| Formula | Space group | System | Functional | Remark | Result | lab value |
|---|---|---|---|---|---|---|
| PbZrBa₂O₆ | Fm3̄m, #225 | - | WC | - | V/N 15.1 Å^3/atom | - |
| Mg3ZnS3Te | R3m | - | HSE06 | without LO-TO splitting | highest phonon wavenumber at q = 0 (without LO–TO splitting) 332 cm⁻¹ | - |
| SiGe | P4̄m2, #115 | - | r2SCAN | - | V/N 21.4 Å^3/atom | - |
| Zn2Cu | P4/nmm | -3.6% biaxial strain in the (001) plane, other dimensions held | vdW-DF-cx | - | DOS within ~0.2 eV of EF 0.208 states/eV per atom | - |
| ZnLiKSe₂ | I4̄m2, #119 | - | PBEsol | - | static k value 11.3 | - |
| Cr3Si | Pm-3n | - | r2SCAN | - | theoretical density 6.800 g/cm3; mean nearest-neighbour distance 2.306 angstrom; cell parameter a 4.480 angstrom; ⟨d⟩ from the Cr site to its 14 NNs 2.603 angstrom | density 6430 kg/m³ (A15), a = 4.564 Å (A15, X-ray diffraction) |
| rutile WO2 | P42/mnm | +0.5% biaxial strain in the (100) plane | HSE06 | - | DOS within ~0.2 eV of EF 0.223 states/eV per atom | - |
| IrSrGe₂ | R3̄m, #166 | (0001)-plane biaxial strain: +1.5% | r2SCAN | - | lowest Γ-point phonon frequency excluding acoustic modes (imaginary reported as negative) 62.99 cm⁻¹ | - |
| Al₈NiNb₂ | P4/mmm, #123 | - | r2SCAN | - | V/N 15.5 Å^3/atom | - |
| In₂S₃ | C2/m, #12 | (001)-plane biaxial strain: +2% | r2SCAN | without LO-TO splitting | highest phonon wavenumber at q = 0 (without LO–TO splitting) 305 cm⁻¹ | unstrained In2S3 (beta, I41/amd): highest zone-centre phonon 368 cm⁻¹ (300 K, Raman) |
| TiO₂ | Pmmn, #59 | - | LDA (VWN) | - | calculated energy gap 2.96 eV | TiO2 (phase not stated): band gap 3.2 eV (bulk) |
| Li₃Fr₂Br₅ | C2/m, #12 | - | PET-MAD-S 1.6+D3(BJ) (machine-learned potential) | - | formation energy from the elements -1.96 eV atom⁻¹ | - |
| rock-salt CaTe | Fm3̄m, #225 | - | LDA | - | V/N 29.9 Å^3/atom | volume 31.93 Å³/atom (diffraction) |
| GaAu₂Mg₂ | C2/m, #12 | - | r2SCAN | - | DOS within ~0.4 eV of EF 0.263 states/eV per atom; maximum zone-centre vibrational frequency of the computational cell 275.1 cm⁻¹ | - |
| Zn₄AgInLa₆ | I4/mmm, #139 | ε_[001] = -2.4%, uniaxial | PBEsol | - | DOS within ~0.4 eV of EF 0.953 states/eV per atom; E_strained − E_unstrained 1.430 meV atom⁻¹; uniaxial stress (+ tensile, − compressive) -0.726 GPa | - |
| BaAl2Se2Te2 | Cccm | -1% uniaxial strain along [100] | PET-OMAD-S (machine-learned potential) | - | V/N 31.3 Å^3/atom | - |